Computed values

* trigonal AgRbI2 (P-3m1, no. 164), at 1 GPa: DFT-PBE computed lowest direct bandgap 2.310 eV
* cubic AlCoMnNb (F-43m, no. 216), -1% (001) biaxial strain: PW91 (remark: doubtful: the gap is so narrow that the bands may be crossed or inverted) computed lowest direct bandgap 0.035 eV
* CdSnO2 (P4mm), at 2 GPa: hybrid DFT (HSE06) computed lowest direct bandgap 1.662 eV
* monoclinic Al2InScN4 (P2/m, no. 10): GW (G0W0@PBE) computed lowest direct bandgap 3.196 eV
* SnSi3O8 (Cmmm), +3.38% shear strain between [010] and [001]: HSE06@PBE computed lowest direct bandgap 5.484 eV
* monoclinic GaTlCaN2 (Cm, no. 8): HSE06@PBE computed lowest direct bandgap 1.057 eV
* orthorhombic tungsten difluoride dioxide (Pmc21, no. 26), -1% (100) biaxial strain: HSE06@PBE computed lowest direct bandgap 4.539 eV
* α-SnCN2H5I3 (Amm2): DFT (r2SCAN) computed lowest direct bandgap 0.958 eV
* monoclinic SnSi11 (C2, no. 5), keeping the GeSi11 lattice: HSE06@PBE computed lowest direct bandgap 1.119 eV
* zinc oxide: GW (G0W0@PBE) computed lowest direct bandgap 1.963 eV; vs measured: band gap = 3.37 eV (300 K)
* orthorhombic ordered W0.5Mo0.5O3 (Amm2, no. 38), -1% (001) biaxial strain: HSE06@PBE computed lowest direct bandgap 3.135 eV
* CaC2-type barium peroxide: PBE0@PBE computed lowest direct bandgap 4.746 eV
* beta-indium monoselenide (P63/mmc, no. 194): r2SCAN+D3(BJ) computed lowest direct bandgap 0.796 eV; vs measured: band gap = 1.34 eV (single crystal, 17 K, optical absorption edge)
* cubic perovskite calcium stannate: GW (G0W0@PBEsol) computed lowest direct bandgap 3.925 eV
* 4H-SiC (P63mc), at 2.5 GPa: DFT-PBEsol computed lowest direct bandgap 3.265 eV; vs measured: SiC (3C, F-43m) at ambient pressure: smallest direct gap = 6.0 eV (298 K)
* half-Heusler SnPdZr, +1.5% (111) biaxial strain, out-of-plane dimension fixed: DFT-PBEsol computed lowest direct bandgap 0.962 eV
* cubic cesium hexabromostannate: r2SCAN0 computed lowest direct bandgap 3.380 eV
* B2 cesium chloride, at 1 GPa: DFT (r2SCAN) computed lowest direct bandgap 5.814 eV; vs measured: CsCl (Pm-3m) at ambient pressure: band gap = 8.3 eV
* rhombohedral ordered In0.5Ga0.5S (R3m, no. 160), keeping the InGaSe2 lattice: PBE+D4 computed lowest direct bandgap 0.485 eV
* ZrGeSi2O8 (C2): HSE06@PBE computed lowest direct bandgap 6.342 eV
* monoclinic Sn2Ge3SiN8 (Cm, no. 8), +1.5% (001) biaxial strain: HSE06@PBE computed lowest direct bandgap 2.156 eV
* CdHgZn3Te5 (Cm), +3% uniaxial strain along [001]: HSE06@PBE computed lowest direct bandgap 1.349 eV
* SnSi4C5 (I-4): HSE06@PBE computed lowest direct bandgap 3.007 eV
* tetragonal Sr2NaSiI (P4mm, no. 99), uniaxial strain ∥ [001]: +2%, transverse dimensions constant: DFT (r2SCAN) (remark: doubtful: the gap is so narrow that the bands may be crossed or inverted) computed lowest direct bandgap 0.107 eV
* ZnCaCl4, atomically thin sheet: HSE06@PBE computed lowest direct bandgap 5.698 eV
* rhombohedral ordered Sc0.5In0.5N (R-3m, no. 166), +0.75% (0001) biaxial strain: GLLB-SC computed lowest direct bandgap 3.832 eV
* tetragonal Y3Si6N11 (P4bm, no. 100), at 3 GPa: DFT-PBEsol computed lowest direct bandgap 3.079 eV
* zinc-blende SiGe (F-43m): PBE+SOC computed lowest direct bandgap 1.234 eV
* CdI2-type tin diselenide: B3LYP computed lowest direct bandgap 1.878 eV; vs measured: smallest direct gap = 1.62 eV (optical measurement)
* germanium, at 1.5 GPa: hybrid DFT (HSE06) computed lowest direct bandgap 1.109 eV
* Pb2ZrTiO6 (R3m): BLYP computed lowest direct bandgap 2.804 eV
* hexagonal cesium sulfide (P63/mmc, no. 194), keeping the Cs2Se lattice: revPBE computed lowest direct bandgap 2.277 eV